First-principles data

Sr₂NiO₃Cl, film with its surfaces parallel to the (100) planes, thickness ≈ 8 Å, Co substituted for the outermost Ni / optPBE-vdW (remark: doubtful) / vacuum work function 4.56 eV
HfTi₅In₆ (Immm, orthorhombic) / optB88-vdW / computed E_gap 0.00 eV
Mg₂Hf₂ZnCd₃ (Fmmm, orthorhombic) / r²SCAN / calculated density 8.446 g/cm3 / average nearest-neighbor distance 2.948 Å / length of lattice vector a 7.320 Å / unit cell dimension b 9.246 Å / c 9.390 Å / avg. distance from Zn to its 14 NNs 3.157 Å
cadmium chloride (R3̄m, rhombohedral), 2D slab, 2 monolayers / r²SCAN / computed smallest valence-to-conduction band gap at the same k-point 4.455 eV [measured: bulk CdCl2 (R-3m): band gap 6.4 eV (single crystal, near-normal-incidence reflectance)]
TaNbMo₁₂ (R3̄, rhombohedral) / r²SCAN / electronic DOS in a window of about ±0.4 eV centered on the Fermi energy 0.519 states/eV per atom / mixing energy relative to NbMo₆ and TaMo₆ in the R3̄ structure -0.221 meV/atom
AlInGa₃P₅ (Cm, monoclinic) / r2SCAN+D3(BJ) / harmonic mean of the directional hole effective masses 0.251 m_0
yttrium(III) selenide (Fddd, orthorhombic), (001) facet, 12.1 Å thick layer / SG4 / E_vac − E_CBM 3.46 eV
UNiPt₄ (F4̄3m, cubic) / MACE-MPA-0 (machine-learned potential) / bulk modulus 223 GPa